Calculated properties

Calculations on C₁₀H₁₈N₂O₂ (P1̄, no. 2) with r2SCAN+rVV10 yield a gap slope with pressure of -53.0 meV/GPa, a calculated gap slope with log volume of 0.51 eV, a calculated least direct gap slope with log volume of 1.00 eV and a hydrostatic bulk modulus of 9.6 GPa. With DFT (r2SCAN), we obtain for BaVS₃ (barium vanadium sulfide) (Pnma, no. 62) a magnetic moment of 0.20 μB per atom. With hybrid DFT (HSE06), we obtain for K₃ClF₆ (P2₁/c, no. 14) a calculated band gap of 4.78 eV. With hybrid DFT (HSE06), we obtain for C₈H₁₈N₂S (P1̄, no. 2) a calculated least direct gap of 3.89 eV and a calculated band gap with spin-orbit coupling of 3.89 eV. With DFT (r2SCAN), we obtain for ZrTi₃ (Pmm2, no. 25) a unscreened plasma energy of free electrons of 3.61 eV, a least unscreened plasma energy over polarisations of 3.55 eV, a lowest plasmon of 9.38 eV, a plasmonic quality −ε1/ε2 at 633 nm of 0.03, a sunlight absorbed by an opaque piece of 38 % and a daylight through a 10 nm film of 16 %. With DFT (r2SCAN), we obtain for ZnS (zinc sulphide) (P3m1, no. 156) a hole mass (in the ab plane) of 1.1 m_e and a hole mass (along c) of 2.0 m_e. Experimentally, ZnS (P63mc) has a hole mass of 1.4 m_e (along c, top). Experimentally, ZnS (phase not stated) has a hole mass of 0.49 m_e (in the basal plane). With r2SCAN+rVV10, we obtain for Ba₂SnGeSe₅ (Cmc2₁, no. 36) an electrons per atom (filled shells, Ba 5p) of 6.0, a band centre from the Fermi level (filled shells, Ba 5p) of -12.93 eV, an electrons per atom (filled shells, Sn 5s) of 1.8, a band centre from the Fermi level (filled shells, Sn 5s) of -5.71 eV, an electrons per atom (filled shells, Sn 5p) of 1.8 and an electrons per atom (filled shells, Ge 4s) of 1.4. Calculations on SrCuSbS3 (Pbam) with DFT (r2SCAN) yield a formation energy of -1.05 eV per atom. Calculations on Ru2In2Ga (P4/mbm) with DFT (r2SCAN) (remark: metallic, and in good metals electrons carry most of the heat) yield a bulk over shear modulus of 2.43, a longitudinal sound speed of 4.95 km/s, a transverse sound speed of 2.55 km/s, a mean sound speed of 2.85 km/s, a Debye temperature of 328 K and a minimum lattice thermal conductivity of 0.83 W/(m K). With r2SCAN shifted to the HSE06 gap, we obtain for RbLiNpO3 (Cmcm) a refractive index at 589 nm (along a) of 2.25, a refractive index at 589 nm (along b) of 1.78 and a refractive index at 589 nm (along c) of 1.95. With r2SCAN+U shifted to the HSE06 gap, we obtain for La4MgMo2O12 (P-1) a calculated onset above band gap of 0.27 eV, an onset of direct absorption at 10 per μm of 3.93 eV, a direct absorption at 589 nm of 0.22 per μm and an efficiency of an ideal solar cell 0.5 μm thick by direct absorption of 9.7 %. With hybrid DFT (HSE06), we obtain for Ni2Pd5Pt2 (C2/m) a calculated band gap of 0.00 eV.